DFT results

When Y2O3 (Pbcn) is calculated with r2SCAN, the lowest q = 0 optical phonon frequency ν_opt (minus sign if imaginary) is 98.17 cm⁻¹, the direction-averaged optical dielectric constant is 3.989 and the zero-frequency electronic refractive index (directional average) is 1.997. Experiment gives Y2O3 (Ia-3) an electronic permittivity of 3.64. Experiment gives Y2O3 (bixbyite, Ia-3) a refractive index of 1.91 (at 589 nm). We ran evGW0@r²SCAN on tetragonal NaMg4PAs2 (P4/mmm) and found that its calculated energy band gap is 1.57 eV. When tetragonal BaAgGa3 (I-4m2) (cell parameters taken from BaMgGa3) is calculated with TM, the DOS within ~0.2 eV of EF is 0.428 states/eV per atom. We ran PBEsol on hexagonal HfSiO4 (P63mc) (remark: without LO-TO splitting) and found that its highest phonon wavenumber at q = 0 (without LO–TO splitting) is 1125 cm⁻¹. In experiments on HfSiO4 (I41/amd), the highest zone-centre phonon is 1022 cm⁻¹ (powder, Raman spectroscopy). We ran r2SCAN on monoclinic Au3BiSe4 (C2/m) and found that its volume per atom is 23.7 Å³ per atom. We ran rev-vdW-DF2 on cubic ScCuPtSn (F-43m) and found that its volume per atom is 17.5 Å³ per atom. We ran PBEsol on CoPt2Al4 (R-3m) and found that its lowest q = 0 optical phonon frequency ν_opt (minus sign if imaginary) is 80.64 cm⁻¹. We ran PBEsol on rhombohedral In2Ga3P4As (R3m) and found that its E_f is -0.27 eV atom⁻¹. When tetragonal LiAgGa2Te4 (I-4) (uniaxial strain ε = +3.6% along [110]) is calculated with Hartree-Fock, the lowest q = 0 optical phonon frequency ν_opt (minus sign if imaginary) is 42.16 cm⁻¹. We ran PBEsol on wurtzite MgSe (P63mc) (+2% biaxial strain in the (0001) plane, other dimensions held) (remark: without LO-TO splitting) and found that its highest phonon wavenumber at q = 0 (without LO–TO splitting) is 272 cm⁻¹. We ran r2SCAN on tetragonal YTaAs (I4/mmm) and found that its highest zone-center phonon frequency of the computed cell is 224.4 cm⁻¹. We ran r2SCAN on tetragonal Ba4SSe3 (P4/mmm) and found that its volume per atom is 35.8 Å³ per atom. When cubic MgIr2Ga (Fm-3m) is calculated with HSE06 (remark: without LO-TO splitting), the highest phonon wavenumber at q = 0 (without LO–TO splitting) is 353 cm⁻¹. When monoclinic CsKBi2O4 (C2) is calculated with SevenNet-0 (machine-learned potential), the volume per atom is 23.9 Å³ per atom. When CsInCdBr6 (P312) is calculated with MACE-MPA-0 (machine-learned potential), the volume per atom is 41.8 Å³ per atom. We ran PET-OMat-S (machine-learned potential) on δ′-NbN (P63/mmc) ((11-20) in-plane biaxial strain of -0.5%) and found that its lowest q = 0 optical phonon frequency ν_opt (minus sign if imaginary) is 183.2 cm⁻¹. When IrSF (P3m1) (at 2 GPa) is calculated with PBEsol+D3(BJ)-ATM+SOC, the volume per atom is 14.2 Å³ per atom. When rhombohedral InB4NAs4 (R3m) ((10-10) in-plane biaxial strain of +1.2%) is calculated with vdW-DF2, the volume per atom is 15.7 Å³ per atom. We ran HSE06+D3(BJ) on trigonal Ga4Al4TeSe7 (P3m1) (uniaxial strain ε = +1% along [11-20]) and found that its calculated energy band gap is 1.15 eV. We ran PBEsol on cubic Ba4PoTe3 (Pm-3m) ((001) in-plane biaxial strain of +1.6%) and found that its calculated energy band gap is 1.43 eV. When wolframite-type GaTaO4 (under uniaxial strain of +1% in the [100] direction, other dimensions fixed) is calculated with LDA, the calculated lowest direct bandgap is 3.573 eV. We ran PET-OMat-S (machine-learned potential) on LiNiO2 (P21/c) and found that its ΘD (elastic) is 637.4 K. When tetragonal ZnIn2SiN4 (I-42m) is calculated with HSE06, the calculated energy band gap is 2.12 eV. We ran r2SCAN on Ni2In3 (P-3m1) (-0.8% uniaxial strain along [11-20]) and found that its lowest q = 0 optical phonon frequency ν_opt (minus sign if imaginary) is 112.2 cm⁻¹.